TiSiO4 (titanium orthosilicate) (P2, #3), under +4.5% shear between [100] and [001]; DFT (PBEsol) (remark: doubtful); CBM effective mass: 4.74 mₑ
SrPd5 (P6/mmm, #191); DFT (PBEsol); electronic DOS in a window of about ±0.2 eV centered on the Fermi energy: 0.898 states/eV per atom; G_Hill: 57.24 GPa; E_VRH: 149.7 GPa; elastic constant C11: 188.3 GPa; elastic constant C12: 86.56 GPa; elastic constant C13: 95.32 GPa
hexagonal gallium phosphide; DFT (PBE); CBM effective mass: 0.18 mₑ; vs experiment: GaP (F-43m): electron mass = 0.25 m_e (n-type, cyclotron mass, B along [100], pulsed-field cyclotron resonance)
cubic SrVO3; PET-OMat-S (machine-learned potential); G_Hill: 74.60 GPa; E_VRH: 194.1 GPa; elastic constant C11: 231.8 GPa; elastic constant C12: 128.0 GPa; elastic constant C44: 95.14 GPa; polycrystalline Poisson's ratio ν (Hill average): 0.301; vs experiment: shear modulus = 90 GPa, Young's modulus = 224 GPa
Zn4Fe4CO (Pmmm, #47); DFT (PBEsol); volume: 12.1 Å³/atom
Sr2AlTaO6 (strontium aluminum tantalate) (P4/mmm, #123), +1.5% (001) biaxial strain; DFT (PBE) (remark: doubtful); directionally averaged hole effective mass (harmonic mean): 1.454 mₑ
ordered PbSe0.5Te0.5 (P4/mmm, #123), +1.5% strain applied along the [110] axis; DFT (r2SCAN); directionally averaged hole effective mass (harmonic mean): 0.118 mₑ; E_strain: 2.458 meV/atom; uniaxial tensile stress (negative in compression): 1.614 GPa
YLuO3 (P3m1), on the lattice of LaLuO3; DFT (r2SCAN); computed minimum vertical band gap: 4.238 eV
cubic antiperovskite Na3OCl, -2% (001) biaxial strain; DFT (PBE); E_strain: 3.848 meV/atom; direction-averaged in-plane stress σ_ip (positive for tension): -1.696 GPa
Mn2FeO3 (P-3m1, #164); DFT (PBEsol) (remark: doubtful); formation enthalpy: -1.11 eV atom⁻¹
InBPAs (Pmm2, #25); DFT (PBEsol); electronic DOS in a window of about ±0.4 eV centered on the Fermi energy: 0.138 states/eV per atom; relative energy E_rel (reference: Pm ordering): -2.579 meV/atom
B2 NiGa (Pm-3m); DFT (PBEsol) (remark: without LO-TO splitting); highest optical phonon frequency at Γ: 214 cm⁻¹
ordered Sn0.25Si0.75O2 (C2/m, #12), under +3% shear between [100] and [010]; rigid-ion Morse (force field); E_strain: 3.395 meV/atom; shear stress component: 3.953 GPa
TaO2F (tantalum dioxyfluoride) (P42/mmc, #131); DFT (PBEsol); a: 3.946 Å; c-axis length: 7.719 Å; D_calc: 6.408 g/cm3; avg. NN distance r_NN: 1.951 Å; distance from tantalum to the closest atom in its first coordination shell: 1.930 Å; largest Ta–ligand distance in the first coordination shell: 1.973 Å
MnTe (Cmcm); MACE-MPA-0 (machine-learned potential) (remark: doubtful: it relaxed to a cell whose proportions differ from the given one's by over 8%); volume: 23.9 Å³/atom; vs experiment: MnTe (P63/mmc): volume = 24.89 Å³/atom (diffraction)
CdAl2O4 (cadmium aluminate) (Fd-3m, #227), at the lattice parameters of ZnAl2O4; DFT (PBE); polycrystalline Poisson's ratio ν (Hill average): 0.399; isotropic aggregate V_P: 7.877 km/s; transverse elastic wave velocity in the polycrystal: 3.229 km/s; θ_D from elastic constants: 509.0 K